DFT results

Within PET-MAD-S 1.6 (machine-learned potential), YScN$_2$ [P4/mmm] is found to have a C$_{44}$ of 138.3 GPa, a ν$_{VRH}$ of 0.172, a longitudinal sound speed in the polycrystalline material of 8.186 km s⁻¹, a transverse wave speed c$_T$ in a polycrystalline solid of 5.152 km s⁻¹ and a Debye temperature Θ$_D$ from the average sound velocity of 715.5 K.
Ga$_5$P$_4$As [I$\bar{4}$m2] was studied in GFN1-xTB (tight binding), where its C$_{44}$ equals 47.42 GPa, its ν$_{VRH}$ equals 0.263, its empirical Vickers hardness estimate equals 5.653 GPa, its longitudinal sound speed in the polycrystalline material equals 5.403 km s⁻¹, its transverse wave speed c$_T$ in a polycrystalline solid equals 3.062 km s⁻¹ and its Debye temperature Θ$_D$ from the average sound velocity equals 357.7 K.
Within vdW-DF-cx, YPbPTe [P4/mmm] is found to have a C$_{44}$ of 18.11 GPa, a ν$_{VRH}$ of 0.262, a longitudinal sound speed in the polycrystalline material of 4.092 km s⁻¹, a transverse wave speed c$_T$ in a polycrystalline solid of 2.325 km s⁻¹ and a Debye temperature Θ$_D$ from the average sound velocity of 252.9 K.
akimotoite (MgSiO$_3$) [R$\bar{3}$] was studied in PET-OMat-S (machine-learned potential), where its C$_{44}$ equals 93.45 GPa, its ν$_{VRH}$ equals 0.240, its longitudinal sound speed in the polycrystalline material equals 9.701 km s⁻¹, its transverse wave speed c$_T$ in a polycrystalline solid equals 5.674 km s⁻¹ and its Debye temperature Θ$_D$ from the average sound velocity equals 898.1 K. Experiment gives it a C44 of 106 GPa (ilmenite structure, 298 K), a Poisson's ratio of 0.24 (akimotoite), a longitudinal speed of sound of 10.1 km/s (akimotoite), a transverse speed of sound of 5.84 km/s (Brillouin scattering) and a Debye temperature of 943 K (ilmenite, 298 K, from elastic constants, from room-temperature elastic moduli).
Cd$_3$B$_2$Ge$_3$C$_2$ [P$\bar{6}$m2] was studied in PET-OMat-S (machine-learned potential), where its C$_{44}$ equals 11.85 GPa, its ν$_{VRH}$ equals 0.383, its longitudinal sound speed in the polycrystalline material equals 4.231 km s⁻¹, its transverse wave speed c$_T$ in a polycrystalline solid equals 1.843 km s⁻¹ and its Debye temperature Θ$_D$ from the average sound velocity equals 246.2 K.
CdCu3O4 [P3m1] was studied in MACE-MPA-0 (machine-learned potential), where its C$_{44}$ equals 10.99 GPa.
Within PBE, InAlBi2 [P3m1] is found to have a C$_{44}$ of 14.08 GPa, a ν$_{VRH}$ of 0.290, a longitudinal sound speed in the polycrystalline material of 2.978 km s⁻¹, a transverse wave speed c$_T$ in a polycrystalline solid of 1.619 km s⁻¹ and a Debye temperature Θ$_D$ from the average sound velocity of 161.9 K.
wurtzite GaP [P63mc] was studied in GFN1-xTB (tight binding), where its C$_{44}$ equals 31.51 GPa.
Zn$_2$SnGeO$_6$ [R3] was studied in rigid-ion Morse (force field), where its C$_{44}$ equals 105.7 GPa, its ν$_{VRH}$ equals 0.279, its longitudinal sound speed in the polycrystalline material equals 7.227 km s⁻¹, its transverse wave speed c$_T$ in a polycrystalline solid equals 4.002 km s⁻¹ and its Debye temperature Θ$_D$ from the average sound velocity equals 611.8 K.
Within MACE-MPA-0 (machine-learned potential), Y$_4$P$_2$O$_3$ [P$\bar{6}$m2] is found to have a C$_{44}$ of 25.72 GPa, a ν$_{VRH}$ of 0.344, a longitudinal sound speed in the polycrystalline material of 5.758 km s⁻¹, a transverse wave speed c$_T$ in a polycrystalline solid of 2.806 km s⁻¹ and a Debye temperature Θ$_D$ from the average sound velocity of 354.6 K.
Mg5Cu2O7 [I4/mmm] was studied in SevenNet-0 (machine-learned potential), where its C$_{44}$ equals 82.44 GPa.
B$_3$Al$_4$NAs$_6$ [R3m] was studied in PET-OMAD-S+D3(BJ) (machine-learned potential), where its C$_{44}$ equals 30.31 GPa, its ν$_{VRH}$ equals 0.307, its longitudinal sound speed in the polycrystalline material equals 5.916 km s⁻¹, its transverse wave speed c$_T$ in a polycrystalline solid equals 3.122 km s⁻¹ and its Debye temperature Θ$_D$ from the average sound velocity equals 408.1 K.